Computed values

LAK run on ordered AlP0.25As0.75 [R3m] finished: calculated E_gap = 2.10 eV
DFT (PBE) run on TlGaSSe [P4/mmm] finished: V/N = 23.5 Å³/atom
PET-OMat-S (machine-learned potential) run on Co3InO6 [R3] finished: elastic stiffness coefficient c44 = 113.0 GPa, Poisson's ratio (Voigt–Reuss–Hill average) = 0.280, vL (polycrystal) = 6.950 km/s, aggregate shear-wave velocity VS = 3.842 km/s, Debye temperature from elastic constants = 597.8 K
PET-MAD-S 1.6 (machine-learned potential) run on A15 Mo3Pt, +1% biaxial strain in the (111) plane finished: V/N = 15.6 Å³/atom; vs experiment: unstrained Mo3Pt (Pm-3n): volume = 15.50 Å³/atom (diffraction)
DFT-LDA run on ordered In0.75Ga0.25Te0.5Se0.5, two-dimensional (2D) nanosheet, +2% uniaxial strain in its plane, at right angles to a shortest lattice vector, other dimensions held (remark: doubtful) finished: E_vac − E_VBM = 5.74 eV
HSEsol run on GeSb2Se4, two-dimensional (2D) nanosheet, +1% uniaxial strain in its plane, at right angles to a shortest lattice vector (remark: doubtful: the step to a band edge, which was taken from another method's bands, may not hold here) finished: E_vac − E_VBM = 5.23 eV
MACE-MPA-0 (machine-learned potential) run on YbMn2SbBi [P3m1], +1.6% uniaxial strain along [0001] finished: strain energy Es = 0.819 meV per atom, σ_uniaxial (tensile > 0) = 0.625 GPa
DFT (PBEsol) run on cadmium metastannate [C2/m], +2% biaxial strain in the (010) plane, other dimensions held finished: strain energy Es = 7.599 meV per atom, average in-plane stress (σxx + σyy)/2 (tensile > 0) = 4.553 GPa
DFT (PBEsol) run on w-boron nitride [P63mc], +1.6% biaxial strain in the (11-20) plane, other dimensions held finished: calculated Eg^dir = 7.966 eV; vs experiment: BN (hexagonal (h-BN), P63/mmc): smallest direct gap = 6.4 eV (film, 300 K, photocurrent spectroscopy)
HSE06@PBE run on germanium(II) sulfide, two-dimensional (2D) nanosheet finished: E_vac − E_VBM = 4.80 eV
PBE0@PBE run on ordered Mg2Ge0.5Si0.5O4 [P3m1] finished: calculated E_gap = 6.58 eV
PET-MAD-S 1.6 (machine-learned potential) run on GaAl3N4 [Cm], Cm order with 46% unlike pairs finished: relative energy E_rel (reference: Pm ordering) = -0.875 meV per atom
DFT (PBEsol) run on MnFeCoNi9 [Amm2] finished: DOS within ~0.4 eV of EF = 1.094 states/eV per atom, spin polarisation near the Fermi level = -48.97 %, largest local magnetic moment (spin contribution) = 3.226 Bohr magnetons
MACE-MPA-0 (machine-learned potential) run on Ca2TiReO6 [Fm-3m] (remark: without LO-TO splitting) finished: maximum zone-center phonon frequency (no LO-TO splitting) = 811 cm^-1
DFT-LDA run on Fe3NiN [Pm-3m], -0.75% uniaxial strain along [110] finished: total magnetic moment per atom = 1.21 μ_B/atom; vs experiment: unstrained Fe3NiN (Pm-3m): saturation moment per atom = 1.43 μB (powder)
HSEsol run on YScInN3 [P3m1], +2.4% shear strain between [11-20] and [0001] finished: calculated Eg^dir = 3.122 eV